Calculated properties

With PET-OMat-S (machine-learned potential), we obtain for trigonal Sr3Ag2Sn2P4 (P-3m1, No. 164) an atomic volume of 25.4 A^3/atom. With HSE, we obtain for hexagonal Zr3PdAl3Si2 (P-62m, No. 189) a calculated band gap Eg of 0.00 eV. Calculations on orthorhombic B4P3N (Imm2, No. 44) with GW (G0W0@HSE06) yield a calculated Eg (direct) of 1.479 eV. Calculations on cubic Mg3ZnTe4 (P-43m, No. 215) (biaxial ε∥ = +1.5%, (111) plane) with r²SCAN yield an atomic volume of 33.1 A^3/atom. In experiments on unstrained ZnS (8H, P63mc), the band gap is 3.83 eV. Calculations on 8H-ZnS (biaxial ε∥ = -2.4%, (10-10) plane) with HSE yield a calculated band gap Eg of 3.36 eV. Calculations on cubic Co4Hf3V (Im-3m, No. 229) with HSE yield an atomic volume of 15.5 A^3/atom. Calculations on rhombohedral BaSrAsBr (R3m, No. 160) with r²SCAN yield an ω_max(Γ) of the simulation cell of 154.8 1/cm. With HSE, we obtain for MgSnP2O8 (C2/m) (-1% biaxial strain in the (100) plane) a calculated Eg (direct) of 5.044 eV. With PET-OMAD-S (machine-learned potential), we obtain for tetragonal GeTe3 (P4/mmm, No. 123) a C44 of 5.70 GPa and a Hill-averaged Poisson ratio of 0.362. With HSE06+D3(BJ), we obtain for monoclinic HfZrS3Te (Cm, No. 8) (under biaxial strain of +1.5% in the (100) plane, other dimensions fixed) a calculated band gap Eg of 0.54 eV. With HSE, we obtain for monoclinic Sn2PbSi5 (Cm, No. 8) a calculated band gap Eg of 0.40 eV. Calculations on CrFeCoSi (F-43m) with HISS (remark: doubtful) yield an atomic volume of 12.5 A^3/atom. Calculations on cubic Fr2AgBiCl6 (Fm-3m, No. 225) with optB88-vdW yield a calculated band gap Eg of 1.78 eV. When CdP2 (Pna21) is measured, the volume is 23.07 Å³/atom (diffraction). With HSE, we obtain for orthorhombic CdP2 (Pna2_1, No. 33) an atomic volume of 23.5 A^3/atom. With r²SCAN, we obtain for orthorhombic TiRu2RhAl2 (Cmmm, No. 65) (-1.2% strain applied along the [010] axis) (remark: without LO-TO splitting) a highest optical phonon frequency at Γ of 360 1/cm. With SOGGA11, we obtain for tetragonal MgZrZn (P4/nmm, No. 129) an atomic volume of 20.8 A^3/atom. Calculations on orthorhombic NaCaClBr2 (Cmcm, No. 63) with HSE yield an atomic volume of 28.5 A^3/atom. With mBEEF, we obtain for tetragonal Sr2Se3 (I4_1md, No. 109) an atomic volume of 29.4 A^3/atom. With MACE-MPA-0 (machine-learned potential), we obtain for tetragonal LaCoAl5 (P4/mmm, No. 123) (at 6 gigapascals) (remark: without LO-TO splitting) a highest optical phonon frequency at Γ of 395 1/cm. Calculations on triclinic Ba4Ca4Ga3Sn (P1, No. 1) with r²SCAN yield a mean interatomic distance between tin and its 11 nearest neighbouring atoms of 3.479 Å. Calculations on Mg3Hf2Ru (P4/mmm) with GGA-PBEsol yield an atomic volume of 20.0 A^3/atom. Calculations on PbTi2O5 (Pmmn) (at 1.5 GPa) with r²SCAN yield a calculated Eg (direct) of 2.719 eV. With PET-OMat-S (machine-learned potential), we obtain for ScZrCoZn (P4mm) (+4.5% shear strain between [001] and [100]) a wavenumber of the lowest-lying optical phonon at the Brillouin zone centre (negative if imaginary) of 113.5 1/cm. With r²SCAN, we obtain for tetragonal Y2CuLiC (P4/mmm, No. 123) an electronic DOS in a window of about ±0.4 eV centered on the Fermi energy of 0.740 states/eV per atom and an ω_max(Γ) of the simulation cell of 654.4 1/cm. In experiments on InP (F-43m), the volume is 25.27 Å³/atom (diffraction). Calculations on wurtzite InP with PET-MAD-S 1.6 (machine-learned potential) yield an atomic volume of 25.7 A^3/atom. Calculations on AuAg2Sn (P3m1) with WC yield an electronic DOS in a window of about ±0.2 eV centered on the Fermi energy of 0.304 states/eV per atom and an average vF of 11.03 10⁵ m/s. With r²SCAN, we obtain for tetragonal HfZrZn2 (P4mm, No. 99) an electronic DOS in a window of about ±0.2 eV centered on the Fermi energy of 0.679 states/eV per atom, an average vF of 3.451 10⁵ m/s, a Drude ħω_p (rms average over x, y and z) of 4.165 eV, an unscreened plasma energy in the basal plane of 4.588 eV, a free-carrier plasma energy in the c direction of 3.153 eV and a ρ × λ (directional average) of 12.98 10⁻¹⁶ Ω m². With r²SCAN, we obtain for Ag2HgSnS4 (I-42m) (+1% uniaxial strain along [001], other dimensions held) an average nearest-neighbor distance ⟨dNN⟩ of 2.482 Å, a min. Ag–1NN distance of 2.557 Å and a longest Ag–X distance (X = first-shell neighbor) of 2.557 Å. With HSE, we obtain for SnCdSe2 (P-4m2) a wavenumber of the lowest-lying optical phonon at the Brillouin zone centre (negative if imaginary) of -50.57 1/cm. Calculations on orthorhombic ZnGeN2 (biaxial ε∥ = +0.75%, (001) plane) with GGA-PBEsol yield an energy relative to the unstrained structure of 1.548 meV atom⁻¹ and an average in-plane normal stress (+ tensile, − compressive) of 2.888 GPa. With WC, we obtain for tetragonal CaMo2O4 (I4_1/amd, No. 141) a largest local magnetic moment (spin contribution) of 1.593 μ_B. With HISS, we obtain for monoclinic HfVSi2O7 (C2, No. 5) a θD from elastic constants of 586.5 K.